Calculated properties

Compound & Symmetry & Case & Functional & Remark & ε_s & measured \\
\hline
wolframite-type MgMoO4 & P2/c & - & DFT-PBEsol & - & 15 & MgMoO4 (C2/m): static permittivity 7 (polycrystal, microwave measurement) \\
Li₂Lu₂Pd₂SiGe & R3m, #160 & 1 + 1 superlattice & DFT-PBEsol & doubtful & 26 & - \\
lanthanum lutetium oxide (LaLuO₃) & P2/c, #13 & 2 + 2 superlattice & DFT-PBEsol & - & 24 & LaLuO3 (perovskite, Pnma): static permittivity 22 (single crystal) \\
Cs₂TeSeS₄ & P1, #1 & - & DFT-r2SCAN & doubtful & 28 & - \\